{"compound": "orthorhombic PbSSeSn", "space_group": "Pmm2", "system": "-1.5% (001) biaxial strain", "method": "r²SCAN", "E_strain [meV per atom]": 3.878, "average in-plane stress (tensile positive) [GPa]": -1.499}
{"compound": "monoclinic Ir₇Ni", "space_group": "C2/m", "system": "-1.2% (100) biaxial strain", "method": "PBEsol", "a-axis length [Å]": 9.362, "unit-cell parameter b [Å]": 5.311, "unit cell dimension c [Å]": 4.590, "mass density [g/cm^3]": 21.63, "mean nearest-neighbour distance [Å]": 2.641, "minimum first-shell distance around Ir [Å]": 2.621}
{"compound": "orthorhombic Cd₃Hg₃Se₈Zn₂", "space_group": "Cmm2", "method": "PBEsol", "bulk modulus [GPa]": 55}
{"compound": "fergusonite LuO₄Ta", "space_group": "C2/c", "method": "PBE", "bulk modulus [GPa]": 155}
{"compound": "tetragonal AsIn₃P₂", "space_group": "I-4m2", "method": "LDA", "V/N [Å^3/atom]": 25.4}
{"compound": "tetragonal CNNbZr", "space_group": "P4/mmm", "method": "PBEsol", "N(E) within ~0.2 eV of EF [states/eV per atom]": 0.358, "average electron speed at the Fermi level [10⁵ m/s]": 7.887}
{"compound": "rhombohedral BiCuTe₂", "space_group": "R3m", "system": "at 3 gigapascals", "method": "PBE+D3(BJ)", "N(E) within ~0.2 eV of EF [states/eV per atom]": 0.358, "average electron speed at the Fermi level [10⁵ m/s]": 4.294}
{"compound": "tetragonal AlP₂Sb", "space_group": "P-4m2", "system": "in the GaAlP₂ lattice", "method": "PBEsol+SOC", "N(E) within ~0.2 eV of EF [states/eV per atom]": 0.485, "average electron speed at the Fermi level [10⁵ m/s]": 5.943}
{"compound": "tetragonal AgCo", "space_group": "P4/mmm", "method": "PBEsol", "formation energy from the elements [eV/atom]": 0.47}
{"compound": "Sr2TlAsI2", "space_group": "P-6m2", "method": "r²SCAN", "formation energy from the elements [eV/atom]": -1.37}
{"compound": "cubic KNaNbO₆Sb", "space_group": "F-43m", "system": "+3% (110) biaxial strain", "method": "PBE", "remark": "without LO-TO splitting", "ω_max(Γ) [1/cm]": 793}
{"compound": "HfMoN2", "space_group": "P-6m2", "system": "at 15 GPa", "method": "PBEsol", "N(E) within ~0.2 eV of EF [states/eV per atom]": 0.284, "average electron speed at the Fermi level [10⁵ m/s]": 2.639}
{"compound": "matlockite ClFPb", "system": "+1.5% (001) biaxial strain", "method": "PBE", "me* [m0]": 0.46}
{"compound": "orthorhombic CoIrRu", "space_group": "Imm2", "method": "PBEsol", "N(E) within ~0.2 eV of EF [states/eV per atom]": 1.142, "average electron speed at the Fermi level [10⁵ m/s]": 3.790, "near-EF spin polarization [%]": -18.66, "largest atomic spin magnetic moment [Bohr magnetons]": 0.926}
{"compound": "rock-salt NSc", "space_group": "Fm-3m", "system": "+2.4% (001) biaxial strain", "method": "PET-MAD-S 1.6 (machine-learned potential)", "V/N [Å^3/atom]": 11.7, "experimental value": "unstrained NSc (Fm-3m): volume = 10.94 Å³/atom (diffraction)"}
{"compound": "trigonal ordered In₀.₅Ga₀.₅N", "space_group": "P3m1", "system": "under uniaxial strain of -1.5% in the [11-20] direction", "method": "PBEsol", "avg. transverse strain εT [%]": 0.408}